| Formula | Symmetry | Case | Theory | Static dielectric constant | measured |
|---|---|---|---|---|---|
| fluorite-type F2Sr | - | - | DFT-PBE | 7.8 | static permittivity = 6.5 (300 K, at 500 Hz-100 GHz) |
| alpha-ClCs | - | at 2 GPa | DFT (LDA) | 6.5 | ClCs (Pm-3m) at ambient pressure: static permittivity = 7.2 (table mostly at 300 K) |
| fluorite-type O2Si | - | - | DFT-PBEsol | 35.1 | O2Si (amorphous, fused quartz): static permittivity = 3.9 (at 1 MHz) |
| cubic perovskite KMgF3 | Pm-3m | - | DFT-PBE | 7.2 | static permittivity = 5.39 (single crystal, infrared reflectivity at room temperature) |